Formula	Symmetry	System	Method	Remark	Result	lab value
PtSnS2Se2	Pm	-	PET-OMat-S+D3(BJ) (machine-learned potential)	-	E_form -0.4 eV/atom	-
MoSiO4	Cmmm	-	DFT (LDA)	-	electronic DOS in a window of about ±0.4 eV centered on the Fermi energy 0.351 states/eV per atom; largest local magnetic moment (spin contribution) 0.254 Bohr magnetons	-
MoVLa2N4	P-6m2	+1% (0001) biaxial strain	PET-MAD-S 1.6 (machine-learned potential)	doubtful: the cell isn't fully relaxed	strain energy 0.009 meV per atom; ⟨σ∥⟩ (tension positive) 2.240 GPa	-
ordered SbAsSe1.5Te1.5	Pm	-1.2% axial strain in the [100] direction	HSE06@PBE	doubtful: the step to a band edge, which was taken from another method's bands, may not hold here	computed Eg (direct) 0.642 eV	-
cubic K2TeCl6	-	-	DFT-PBE	-	computed VBM–CBM gap 2.4 eV	-
ordered In0.5Ga0.5As	Cm	-	DFT-PBE	-	mean atomic volume 27 Å3/atom	-
ordered Sc0.75In0.25N	C2/m	pressure: 4.5 GPa	DFT-PBE	-	computed VBM–CBM gap 1.0 eV	-
ordered In0.5Sc0.5N	P-4m2	+1% equibiaxial strain in (001), other strain components zero	PBE0	-	computed VBM–CBM gap 3.0 eV	-
ordered AlP0.25As0.75	P-43m	-	GFN1-xTB (tight binding)	-	softest optical mode frequency at q = 0 (negative if unstable) 65.52 cm⁻¹	-
ordered In2S1.5Te1.5	C2/m	-	optB88-vdW	-	electronic DOS in a window of about ±0.2 eV centered on the Fermi energy 0.169 states/eV per atom	-
SnTiS4	P3m1	pressure: 0.5 GPa	GLLB-SC	-	computed Eg (direct) 1.221 eV	-
Sn2CuAg2Ni3	Pmm2	+2% (001) biaxial strain	DFT-r2SCAN	-	electronic DOS in a window of about ±0.2 eV centered on the Fermi energy 0.473 states/eV per atom; strain energy 1.695 meV per atom; ⟨σ∥⟩ (tension positive) 0.589 GPa	-
ordered Hg0.75Zn0.25S0.75Se0.25	Pm	-	DFT-r2SCAN	-	theoretical density 6.938 g/cm3; average distance from each atom to its closest neighbor 2.466 Å; lattice parameter a 6.785 Å; lattice parameter b 4.141 Å; unit-cell edge length c 7.175 Å; conventional-cell β 90.21 degrees	-
Cd3SSeTe	P3m1	-	Stillinger-Weber (force field)	-	elastic stiffness constant C44 26.49 GPa; isotropic Poisson ratio (VRH) 0.268; aggregate compressional wave velocity VP 3.948 km s⁻¹; isotropic aggregate VS 2.224 km s⁻¹; ΘD (elastic) 240.8 K	-
W2TaTi	Cmm2	-	DFT-PBEsol	-	E_form 0.0 eV/atom	-
VMoSe4	-	sheet	DFT-PBE	-	vacuum work function 5.4 eV	-
Ba2ZrSnO6	P4/mmm	+2% uniaxial strain along [110]	DFT-PBEsol	-	mean atomic volume 14 Å3/atom	-
α-AlF3	-	+1% (0001) biaxial strain	DFT-PBE	-	mean atomic volume 12 Å3/atom	unstrained AlF3 (R-3c): volume = 10.90 Å³/atom (diffraction)
MnAs	F-43m	-	DFT-PBEsol	-	magnetic moment per atom 1.6 μB per atom	MnAs (phase not stated): saturation moment per atom = 1.7 μB (extrapolated to 50 at.% As and 0 K)
MoTiSi	P3m1	-	DFT-PBE	doubtful: it includes the strain energy of another functional's geometry	E_form -0.1 eV/atom	-
Ni4PtFe5	P4/mmm	[100]–[001] shear strain: +3.6%	DFT-PBEsol	-	electronic DOS in a window of about ±0.2 eV centered on the Fermi energy 0.655 states/eV per atom; spin polarisation in the vicinity of the Fermi level -44.36 %; largest local magnetic moment (spin contribution) 2.633 Bohr magnetons; strain energy 6.469 meV per atom; tangential stress 5.031 GPa	-
VWZr2Se8	-	ultrathin sheet	DFT-HSE06	-	largest local magnetic moment (spin contribution) 1.846 Bohr magnetons	-
ordered InTe0.5Se0.5	P4/mmm	pressure: 1.5 GPa	DFT-PBEsol	doubtful: the k-mesh, or the interpolation on it, may be too coarse	electronic DOS in a window of about ±0.2 eV centered on the Fermi energy 0.493 states/eV per atom; avg. Fermi velocity vF 7.108 10⁵ m/s	-
ZnSnAs2	R3m	-	DFT (LDA)	-	mean atomic volume 24 Å3/atom	ZnSnAs2 (I-42d): volume = 25.04 Å³/atom (diffraction)